* SrY3Zn2 (space group P4/mmm), with the lattice vectors of SrCa3Zn2: GGA-PBEsol ρ(300 K) 127.2 μΩ cm
* Ge5S4Te (space group R-3m): HSE ΔHf -0.09 eV atom⁻¹
* CuAlBr4 (space group I-4): r²SCAN calculated band gap Eg 2.90 eV; vs experimental value: CuAlBr4 (P-42c): optical gap 4.39 eV (powder, diffuse reflectance onset)
* CsCaP (space group P4/nmm): r²SCAN (remark: without LO-TO splitting) ω_max(Γ) 244 cm-1
* Cs2BaCaZnSe4 (space group Cm), +2% equibiaxial strain in (010): GGA-PBEsol (remark: without LO-TO splitting) ω_max(Γ) 255 cm-1
* BaMg2AgZn (space group I4mm): SOGGA ΔHf -0.13 eV atom⁻¹
* BaCa3Sn2Bi2 (space group Fmmm): r²SCAN calculated band gap Eg 0.00 eV
* CsNbO3 (space group R3m): GGA-PBEsol frequency of the lowest Γ-point optical mode (negative values denote imaginary frequencies) 152.6 cm-1, mean electronic dielectric constant ε∞ 4.954, static refractive index n(0) averaged over directions 2.226, birefringence n∥ − n⊥ relative to the optic axis -0.190
* YVCu2Te4 (space group P2/m): HSE atomic volume 27.2 Å³/atom
* Sr2H3F (space group Pn-3m): r²SCAN density 3.307 g/cm3, mean nearest-neighbour (NN) spacing 2.524 Å, lattice parameter a 5.830 Å, average distance between F and its 4 nearest neighbours 2.524 Å, average distance between H and its 4 nearest neighbours 2.524 Å
* lautite (CuAsS): GGA-PBEsol atomic volume 18.9 Å³/atom; vs experimental value: volume 19.37 Å³/atom (diffraction)
* Mg2Hg2SSe3 (space group P3m1): GGA-PBEsol bulk elastic modulus 51 GPa
* BaCaAs2 (space group P-6m2): DFT-LDA (remark: without LO-TO splitting) ω_max(Γ) 229 cm-1
* Ni2AgAl3 (space group P2/m): PET-OMat-S (machine-learned potential) atomic volume 13.4 Å³/atom
* HgO (space group P3221): HSE12s calculated band gap Eg 2.65 eV; vs experimental value: HgO (montroydite, Pnma): band gap 1.9 eV
* CsZnInCl6 (space group P312): PET-OMAD-S (machine-learned potential) G_VRH 7.31 GPa, Hill-averaged Young's modulus 19.36 GPa, c11 35.51 GPa, c12 16.23 GPa, c13 12.03 GPa, c33 21.56 GPa
* La2AgCd3 (space group P-6m2), under an applied pressure of 1.5 GPa: OFR2 atomic volume 24.2 Å³/atom
* In5NP4 (space group R3m), uniaxially strained by +3% along [0001]: HISS atomic volume 23.4 Å³/atom
* YTiC (space group P4/nmm): HSE (remark: without LO-TO splitting) ω_max(Γ) 724 cm-1
* Al3GaSe8 (space group P1): r2SCAN+D3(BJ) ΔHf -0.67 eV atom⁻¹
* CsNaOsO4 (space group I-4): SCAN+rVV10 ΔHf -1.44 eV atom⁻¹
* PdAg2Br6 (space group P-31m): HSE calculated band gap Eg 0.57 eV
* TaNbVW (space group F-43m): MACE-MPA-0 (machine-learned potential) bulk elastic modulus 220 GPa
* W3Te4 (space group P63/m), uniaxially strained by +3% along [1-100]: PET-OMat-S (machine-learned potential) (remark: without LO-TO splitting) ω_max(Γ) 200 cm-1